DFT results

RPBE+D3+SOC gives Sn₂S₃Se [Cm] (remark: doubtful: it includes the strain energy of another functional's geometry) a formation energy from the elements of -0.4 eV per atom.
r²SCAN+rVV10 predicts that a nanosheet of ZrSnS₄ [P2/m] (1-layer) has a formation energy from the elements of -1.1 eV per atom.
PET-OMat-S (machine-learned potential) gives Cd₅SSe₂Te₂ [Cm] a formation energy from the elements of -0.5 eV per atom.
MACE-MPA-0 (machine-learned potential) gives Sc₂TaNbO₈ [Cm] a formation energy from the elements of -3.2 eV per atom.
PBE gives Bi4Se5Te [C2/m] (remark: doubtful: it includes the strain energy of another functional's geometry) a formation energy from the elements of -0.3 eV per atom.
PBE predicts that Rb3CuO2 [P21/c] (remark: doubtful: it includes the strain energy of another functional's geometry) has a formation energy from the elements of -1.0 eV per atom.
SevenNet-0 (machine-learned potential) predicts that LaAlO₃ [I4/mcm] has a formation energy from the elements of -3.3 eV per atom. In experiments on La2Al2O6 (R-3c), the formation enthalpy is -3588 kJ/mol (298 K).
PET-OMat-S+D3(BJ) (machine-learned potential) predicts that CdZnSe₂ [R3m] has a formation energy from the elements of -0.6 eV per atom.
LAK gives Ti₂TaPd₃SiGe₂ [Pm] (remark: doubtful: it includes the strain energy of another functional's geometry) a formation energy from the elements of -0.5 eV per atom.
rev-vdW-DF2 predicts that TaSiC₂ [R3m] (remark: doubtful: it includes the strain energy of another functional's geometry) has a formation energy from the elements of 0.0 eV per atom.
PBEsol predicts that TiMoCo2Si2 [Pmc21] has a formation energy from the elements of -0.8 eV per atom.
PBE+D3(BJ) predicts that a nanosheet of WMo₂ReS₈ [Pm] (1-layer) has a formation energy from the elements of -0.7 eV per atom.
MACE-MPA-0 (machine-learned potential) gives MgCdZn₂O₄ [P3m1] a formation energy from the elements of -1.7 eV per atom.
PET-MAD-S 1.6 (machine-learned potential) gives K₄Ta₃NbS₁₂ [R3m] a formation energy from the elements of -1.2 eV per atom.
r²SCAN predicts that HfTa₂Nb₂C₅ [Imm2] has a formation energy from the elements of -0.8 eV per atom.
rev-vdW-DF2 gives CaCl₂ [R3̄m] a formation energy from the elements of -2.6 eV per atom. Experiment gives CaCl2 (Pnnm) a formation enthalpy of -2.748 eV/atom (quoted from a thermochemical compilation).